Benchmark for Li3Ni2SbO6 (C2/m)

Volume. Experiment gives 9.40 Å³/atom (298 K, diffraction). Calculations give 9.203 Å³/atom with r2SCAN+rVV10, 8.908 Å³/atom with LDA, 9.33 Å³/atom with HSE06, 9.474 Å³/atom with AM05, 9.35 Å³/atom with r2SCAN+U, 9.704 Å³/atom with SevenNet-0 (machine-learned potential), 9.256 Å³/atom with PBEsol, 9.65 Å³/atom with PBE, 9.63 Å³/atom with PBE+U, 9.617 Å³/atom with PET-OMat-S (machine-learned potential) and 9.31 Å³/atom with r²SCAN.

Curie-Weiss temperature. Measurements give 8 K (polycrystal, approximate, Curie-Weiss fit above 100 K, magnetic susceptibility). Calculations give 16 K with r2SCAN+U.